Calculated properties

La1 Li2 Pb1 (Fm3̄m, no. 225) by PBEsol -> atomic volume 22.0 Å^3/atom
N6 Nb5 Zr1 (C2/m, no. 12) by PET-OMat-S (machine-learned potential) -> formation energy per atom -1.09 eV atom⁻¹
Al1 N4 Sc2 Y1 (P2/m, no. 10) by r2SCAN -> atomic volume 11.6 Å^3/atom
P2 Sr1 Zn2 (P3̄m1, no. 164) by MS2 -> calculated band gap 1.06 eV; vs measured: band gap = 1.7 eV (powder, diffuse reflectance)
In1 O7 Sc1 Si2 (C2/c, no. 15) by PBE -> formation energy per atom -2.64 eV atom⁻¹
Co3 Fe1 Mn1 Ni3 (P4̄m2, no. 115), -3% biaxial strain in the (001) plane by SevenNet-l3i5 (machine-learned potential) -> atomic volume 10.7 Å^3/atom
Cl9 In5 (R3̄c, no. 167), -2.4% biaxial strain in the (0001) plane by LAK (remark: doubtful) -> hole effective mass m_h* harmonically averaged over directions 2.243 m_e
Hf1 Nb2 Si8 Zr1 (Imm2, no. 44) by PBEsol -> mean density of states in a window of roughly ±0.4 eV centred on E_F 0.410 states/eV per atom